Simulation summary

| compound | symmetry | system | method | remark | result | measured |
|---|---|---|---|---|---|---|
| GeClF₃ | Cmc2₁, orthorhombic | at a pressure of 3 GPa | r²SCAN+D3(BJ) | doubtful | harmonic mean of the directional hole effective masses 3.035 m_0 | - |
| Mn₃Bi | Cmcm, orthorhombic | - | r²SCAN | - | magnetic moment 3.0 μB per atom | - |
| L10 CoPt | P4/mmm | +3% biaxial strain in the (001) plane | GGA-PBEsol | - | volume 13 Å^3/atom | unstrained CoPt (P4/mmm): volume 13.34 Å³/atom (diffraction) |
| AlB2-type VB2 | P6/mmm | -0.8% biaxial strain in the (0001) plane | PET-OMat-S (machine-learned potential) | - | lowest zone-center optical phonon frequency (negative if imaginary) 464.3 cm-1 | - |